## orthorhombic W5Co in Cmmm, no. 65, at 5 GPa
WC results
density of states within about 0.2 eV of the Fermi level: 0.899 states/eV per atom
spin polarisation near the Fermi level: -18.38 %
largest spin moment on one atom: 1.222 μB

## tetragonal Ba3CdP2O in P4/mmm, no. 123, on the lattice of Ba3ZnP2O
PBE results
calculated band gap: 0.55 eV

## tetragonal KMnP in P4/nmm, no. 129
PBE results
remark: not the ground state
lattice constant a: 3.793 Å
lattice constant c: 10.67 Å
density: 2.704 g/cm³
mean distance to the nearest neighbour: 2.614 Å
shortest distance from Mn to its first shell of neighbours: 2.283 Å
longest distance from Mn to its first shell of neighbours: 2.283 Å
experimental value: a = 4.235 Å (powder, 12 K, neutron diffraction)

## monoclinic FeNiO2 in C2/m, no. 12, -1% uniaxial strain along [010]
LDA results
net moment: 0.00 μB per atom

## P-AuBr, -1% uniaxial strain along [100]
PBE+D3(BJ) results
energy relative to the unstrained cell: 0.128 meV/atom
uniaxial stress, positive in tension: -0.138 GPa

## trigonal Pb2HgS2Te in P3m1, no. 156
PET-OMAD-S (machine-learned potential) results
lowest optical phonon at the zone centre (negative if imaginary): 26.10 cm⁻¹

## B4N2AsP in P1, -1% uniaxial strain along [001]
PBE results
density of states within about 0.2 eV of the Fermi level: 0.117 states/eV per atom
energy relative to the unstrained cell: 0.633 meV/atom
uniaxial stress, positive in tension: -2.084 GPa

## AuInS2, sheet
PBE results
remark: doubtful
density of states within about 0.2 eV of the Fermi level: 0.128 states/eV per atom

## Cd3Zn3Se2Te4 in P3m1, +1% uniaxial strain along [1-100]
SevenNet-0 (machine-learned potential) results
volume: 30.8 Å³ per atom

## Cr3Mn3Zn2C2 in P4mm
revPBE results
density of states within about 0.2 eV of the Fermi level: 0.936 states/eV per atom
spin polarisation near the Fermi level: 16.96 %
largest spin moment on one atom: 2.517 μB

## monoclinic GeSi2N4 in Pm, no. 6
PBE results
shortest distance from Si to its first shell of neighbours: 1.727 Å
longest distance from Si to its first shell of neighbours: 1.784 Å

## Ba4Ti2PtO10 in Cmce
PET-MAD-S 1.6 (machine-learned potential) results
volume: 15.0 Å³ per atom
experimental value: volume 14.81 Å³/atom (diffraction)